1. TeO2 [Ima2]: MACE-MPA-0 (machine-learned potential) formation energy -1.19 eV/atom; vs measured: TeO2 (P41212): formation enthalpy = -321.9 kJ/mol (selected average of published calorimetric and EMF values)
2. Mg3S2Se (100) surface [Immm], d_slab = 3.7 Å: HSE06 surface energy 0.62 J/m2
3. orthorhombic AgCsCl2 (001) surface, d_slab = 11.1 Å: revTPSS electron affinity 2.52 eV
4. PbLi2K2O4 [C2/m]: HSE06 mean distance from Li to its 4 nearest neighbours 1.951 Å
5. Mo2WNb (100) surface [Immm], d_slab = 7.9 Å: PBEsol density of states within about 0.2 eV of the Fermi level 1.125 states/eV per atom
6. Ni3TiCa2As4 [C222], phosphorus replacing arsenic (site 2 of 3), substituted fraction x = 1/12: PBEsol lattice constant a 5.761 Å, lattice constant b 5.777 Å, lattice constant c 9.946 Å, mean distance from the doped site to its 4 nearest neighbours 2.256 Å, change in volume per atom -0.829 %
7. AlIn2P3 (010) surface [Cm], d_slab = 12.2 Å: r²SCAN calculated band gap 1.49 eV
8. HfO2 [Pbcn]: r²SCAN+D3(BJ) calculated smallest direct gap 5.360 eV; vs measured: HfO2 (monoclinic, P21/c): smallest direct gap = 5.61 eV (powder, 300 K, diffuse reflectance)
9. In3Ti4 [P6_3/m]: PET-OMat-S (machine-learned potential) elastic constant C44 24.51 GPa, Poisson's ratio (Hill average) 0.355, longitudinal speed of sound in a polycrystal 4.418 km/s, transverse speed of sound in a polycrystal 2.095 km/s, elastic Debye temperature 261.3 K
10. TiZrSi2O8 [Cm], tantalum replacing titanium, substituted fraction x = 1/4: HSE06 calculated widest gap near the Fermi level 3.456 eV, calculated gap between filled and empty levels 0.481 eV, net spin moment of the cell 1 μB, largest spin moment on one atom 0.711 μB
11. Zr2PdSb3 [P-4m2], neutral Sb vacancy (5-fold site), 24-atom cell, from the pure elements: HSE06 (remark: doubtful: it includes the strain energy of another functional's geometry) formation energy 2.62 eV
12. Pt4BaSi4 (100) surface [I4/m], d_slab = 12.7 Å: r²SCAN+SOC (remark: doubtful: it includes the strain energy of another functional's geometry) surface energy 1.28 J/m2